Simulation summary

C13H13ClN2OS in P-1, #2
functional: r2SCAN+rVV10
magnitude of e²qQ/h at the S site: 34.9 MHz
highest nuclear quadrupole resonance frequency of sulfur: 18.4 MHz
EFG V_zz (Cl): 35.0 ×10²¹ V/m²
asymmetry parameter of the electric field gradient at Cl: 0.09
magnitude of e²qQ/h at the Cl site: 69.0 MHz
highest nuclear quadrupole resonance frequency of chlorine: 34.6 MHz

Cu2Te4TiTl2 in C222, #21
functional: HSE06
theoretical band gap: 1.16 eV

CrF2O8P2V in P-1, #2
functional: r2SCAN+U
first-neighbor distance r(P–O): 1.50 Å
first-neighbor distance r(V–O): 1.81 Å
first-neighbor distance r(V–F): 1.88 Å
first-neighbor distance r(Cr–O): 1.95 Å

AgBa2FO2 in R-3m, #166
functional: r²SCAN
m_e* (DOS): 1.8 m₀
effective density of states at the conduction band edge at 300 K: 6.1e+19 per cm³
gap to the next-higher conduction band: 1.64 eV
hole effective mass m_p*: 6.9 m₀
DOS effective mass m*_DOS (holes): 18 m₀
N_v at 300 K: 2e+21 per cm³

gamma-InSe
functional: r2SCAN+rVV10 shifted to the HSE06 gap
long-wavelength index of refraction: 2.75
ion-clamped dielectric constant: 7.58
589 nm refractive index: 3.00
double refraction at long wavelengths: 0.181
birefringence Δn at 589 nm: 0.102
direct absorption edge (α = 1 μm⁻¹): 1.24 eV
expt.: electronic permittivity 7.4 (in the basal plane)

Na3In3TcO8 in R-3m
functional: r²SCAN
electron mass m* in the basal (ab) plane: 0.45 m₀
electron effective mass along c: 0.79 m₀

Bi2IrZr6 in P-62m, #189
functional: r²SCAN
resistivity × MFP, worst axis: 47.4 ×10⁻¹⁶ Ω m²

Co3Ge5Ho2 in C2/c, #15
functional: r²SCAN
E_form: -0.53 eV per atom